At the PET-MAD-S 1.6 (machine-learned potential) level, a PtSeTe(112̄0) slab (space group P3m1, No. 156) (5.9 Å thick) shows a specific surface energy of 0.83 J m⁻².
According to LDA (VWN), a (010) slab of ordered Ta₀.₅Nb₀.₅ (~14 Å slab cut parallel to {110} of the cubic parent structure, with Ti occupying the outermost Nb sites) has a density of states N(E) averaged over approximately EF ± 0.2 eV of 1.522 states/eV per atom.
At the r2SCAN meta-GGA level, the (111) surface of L12 Fe3Pd (space group Pm-3m) (4.3 Å film) shows a workfunction of 4.56 eV.
At the DFT (PBE) level, a neutral Co-on-Zn antisite defect (Co(Zn)) in CoZnO₃ (space group R3̄, No. 148) (calculated in a cell of 40 atoms) shows an average outward breathing displacement of the defect's nearest neighbours of -0.116 angstrom and a largest displacement magnitude among host-lattice atoms of 0.167 angstrom.
According to PBE+D3(BJ), ordered GaTe₀.₂₅Se₀.₇₅ (space group P3m1, No. 156) has a Hill-averaged shear modulus GH of 18.19 GPa, a Hill-averaged Young's modulus of 45.28 GPa, a C11 of 85.77 GPa and a C12 of 21.84 GPa.
According to MACE-MPA-0 (machine-learned potential), SnGe₂SeTe₂ (space group Cm, No. 8) has a volume per atom of 28.1 Å3/atom.
At the DFT (PBE) level, Fe₉In₂GeC₃ (space group P3̄m1, No. 164) (remark: doubtful: it includes the strain energy of another functional's geometry) shows an energy relative to the composition-weighted average of Fe₃InC and Fe₃GeC in their Pm3̄m forms of -2.545 meV atom⁻¹.
According to DFT (PBEsol), BaSi2 (space group P6/mmm) has a volume per atom of 24.1 Å3/atom. In the lab, it shows a volume of 26.87 Å³/atom (diffraction).
According to r2SCAN meta-GGA, a Zn₂CdHg₃Te₆(0 1 0) slab (space group Cm, No. 8) (6.7 Å thick) has an average nearest-neighbor distance ⟨dNN⟩ of 2.676 angstrom, a z_max − z_min of the slab's atomic positions of 4.970 angstrom and a min. internuclear distance of 2.580 angstrom.
At the r2SCAN meta-GGA level, CsRbPdBr₃Cl₃ (space group C2, No. 5) shows an avg. NN distance (Cl) of 2.343 angstrom and an avg. NN distance (Br) of 2.486 angstrom.
At the r2SCAN meta-GGA level, P substituting for S (next to 2 Mg and 2 Zn) in MgZn3S4 (space group Pmm2) (under +3% of biaxial strain in the (001) plane, 25% P) (remark: doubtful) shows a total magnetization of the cell of 0.209 Bohr magnetons and a highest spin moment of any atom of 0.073 Bohr magnetons.
At the PET-MAD-S 1.6 (machine-learned potential) level, RbNaF2 (space group P4/mmm) shows a volume per atom of 18.6 Å3/atom.
According to PET-OMat-S (machine-learned potential), CoNiAl₂ (space group Pmm2, No. 25) has a lowest zone-center optical phonon frequency (negative if imaginary) of 121.5 cm^-1.
At the DFT (PBEsol) level, substitutional Zr on the Ta site (Zr(Ta)) in Li₂TaNbO₆ (space group R3, No. 146) (substituted fraction x = 1/4) shows an energy of substitution of 1.59 eV.
At the DFT (PBEsol) level, ordered Hf₀.₄Zr₀.₆N (space group Immm, No. 71) shows a density of states N(E) averaged over approximately EF ± 0.2 eV of 0.292 states/eV per atom.
According to DFT (PBE), a neutral missing N atom (V(N)) in rock-salt scandium mononitride (calculated in a cell of 54 atoms) has a density of states N(E) averaged over approximately EF ± 0.4 eV of 0.111 states/eV per atom.
At the DFT (PBEsol) level, BaSrGa₃Al (space group P3m1, No. 156) shows a density of states N(E) averaged over approximately EF ± 0.4 eV of 0.573 states/eV per atom.
According to DFT-LDA, a Cr₃Fe₂(1 0 0) slab (space group C2/m, No. 12) (17.1 Å thick) has a specific surface energy of 3.57 J m⁻².
According to r2SCAN meta-GGA, substitutional Ag on the Pt site (Ag(Pt)) (site 3 of 4) in ordered PtSi₀.₂₅Ge₀.₇₅ (space group Pm, No. 6) (12.5% Ag doping) has an a of 5.820 angstrom, a cell parameter along the b axis of 3.681 angstrom, a unit-cell edge length c of 6.113 angstrom, an average bond length at the dopant site (10 nearest neighbors) of 2.763 angstrom and a volume change per atom of 1.614 %.
According to DFT-LDA, ordered In₀.₈Al₀.₂P (space group R3m, No. 160) has a reciprocal of the direction-averaged inverse hole effective mass of 0.148 m_e.
At the r2SCAN meta-GGA level, In5Al2GaP3Sb5 (space group Pm) shows an enthalpy of formation of -0.26 eV/atom.
According to r2SCAN meta-GGA, Ga4Al2P5N (space group C2) has an electron effective mass m* of 0.20 m_e.
At the DFT (PBE) level, a neutral Te vacancy (site 1 of 5) in Ga7Te10 (space group R32) (34-atom cell, Te-rich) shows an E_form of 1.63 eV.
At the DFT-LDA level, a GeSi₄C(112̄0) slab (space group P3m1, No. 156) (5.4 Å thick) shows a density of states N(E) averaged over approximately EF ± 0.2 eV of 0.192 states/eV per atom.
According to PBE+D3(BJ), an InGa₂AlSb₄(112̄0) slab (space group R3m, No. 160) (11.0 Å thick) has an EA of 4.00 eV.
At the r2SCAN meta-GGA level, a HfNiSi₂(1 0 0) slab (space group Pmn2₁, No. 31) (7.7 Å thick) shows a workfunction of 4.15 eV.
According to DFT (PBE), a PbFCl-type SrFCl(1 0 0) slab (4.2 Å thick) has a calculated minimum direct energy gap of 5.680 eV.
At the HSE06@PBE level, an ordered Cs₀.₅Rb₀.₅H(112̄0) slab (space group R3̄m, No. 166) (8.8 Å thick) shows an ionization potential of 3.78 eV.
At the PBE+D3(BJ) level, a 2D form of HfZrSe₂Te₂ (space group P2/m, No. 10) (2-layer stack) shows a cleavage energy of 0.50 J m⁻².
According to DFT-LDA, palladium silicide (space group P31m, No. 157) has an a of 6.415 angstrom and a unit-cell edge length c of 3.424 angstrom.
At the PET-OMAD-S (machine-learned potential) level, TiVC₂ (space group P4/mmm, No. 123) shows a Hill-averaged shear modulus GH of 171.1 GPa, a Hill-averaged Young's modulus of 419.1 GPa, a C11 of 478.8 GPa, a C12 of 176.4 GPa, a C13 of 102.3 GPa and a C33 of 561.9 GPa.
According to DFT-LDA, a manganese phosphide(1 0 0) slab (space group Pnma, No. 62) (10.4 Å thick) (remark: doubtful) has a workfunction of 5.15 eV.